Calculated properties

Within GGA-PBE, Pb2Ge2TeSe3 (Cm) is found to have a hole effective mass (harmonic mean over directions) of 0.367 mₑ and a maximum zone-centre vibrational frequency of the computational cell of 176.9 1/cm. In4Sb4SeSTe10 (P1, triclinic) was studied in PBE+D3(BJ), where its mass per unit volume equals 6.442 g/cm3, its average nearest-neighbor distance ⟨dNN⟩ equals 2.858 angstrom, its cell length a equals 8.469 angstrom, its cell parameter along the b axis equals 8.526 angstrom, its lattice parameter c equals 9.945 angstrom and its average distance from Se to its 3 nearest neighbors equals 2.829 angstrom. Within HSE, a neutral Al vacancy in GaAlN2 (R-3m) (32-atom cell) (remark: doubtful) is found to have a net spin magnetic moment per cell of 0.500 μ_B and a largest single-site spin moment (m_max) of 0.283 μ_B. The (10-10) surface of wurtzite ZnS (P63mc) (13.1 Å film) was studied in GLLB-SC, where its calculated smallest direct gap equals 3.979 eV. When bulk ZnS (2H, P63mc) is measured, the band gap is 3.91 eV (2 K, gap at Gamma). Within DFT-LDA, a (11-20)-oriented GaAlP2 surface (P3m1, trigonal) (7.6 Å film) is found to have an electron affinity χ of 4.10 eV. Within GGA-PBE, the (010) surface of Ta3CN2 (Amm2) (13.8 Å film) is found to have a vacuum work function of 4.42 eV. zinc-blende SnC (F-43m, cubic) was studied in GGA-PBEsol, where its bulk modulus equals 135 GPa. Within r²SCAN, a (11-20)-oriented ThCd2 surface (P6/mmm, hexagonal) (12.6 Å film) is found to have a vacuum work function of 3.94 eV. Au(Mg) (site 1 of 2) in CaMg3H8 (Immm, orthorhombic) (1 in 6) was studied in r²SCAN, where its cell length a equals 6.207 angstrom, its cell parameter along the b axis equals 6.464 angstrom, its lattice parameter c equals 6.915 angstrom, its doped-site bond distance d_avg, averaged over the 6 nearest neighbours equals 1.914 angstrom and its ΔV/V (per-atom volumes) equals 2.244 %. a (010)-oriented marcasite-type NiSb2 surface (15.9 Å film) was studied in GGA-PBE, where its vacuum work function equals 4.43 eV. Pt(Co)[0] (next to 2 Co, 2 Pd and 6 Si) in Co2PtPdSi4 (Pm, monoclinic) (32-atom cell) was studied in GGA-PBEsol, where its DOS within ~0.4 eV of EF equals 0.256 states/eV per atom. Within GGA-PBE, WC-type TaN is found to have a bulk modulus of 338 GPa. Experimentally, TaN (P-6m2) has a bulk modulus of 369 GPa (powder, synchrotron XRD in a diamond anvil cell to 41 GPa). Se substituting for As (next to 3 Al and 3 Ga) in GaAl3As4 (C2/m) (under -1.2% of biaxial strain in the (11-20) plane, 25% Se) was studied in r²SCAN, where its DOS within ~0.4 eV of EF equals 0.148 states/eV per atom. Within GGA-PBEsol, Ti(W) in W2MoN3 (P-6m2, hexagonal) (1 in 8) is found to have a substitutional energy of -4.10 eV. a (110)-oriented zinc-blende GaBi surface (F-43m, cubic) (13.4 Å film) was studied in revPBE+D3(BJ), where its vacuum work function equals 3.90 eV. Within MS2, C(Ge) in wurtzite SiGe (P6_3mc, hexagonal) (1 in 24) (remark: doubtful: it includes the strain energy of another functional's geometry) is found to have a substitutional energy of 1.43 eV.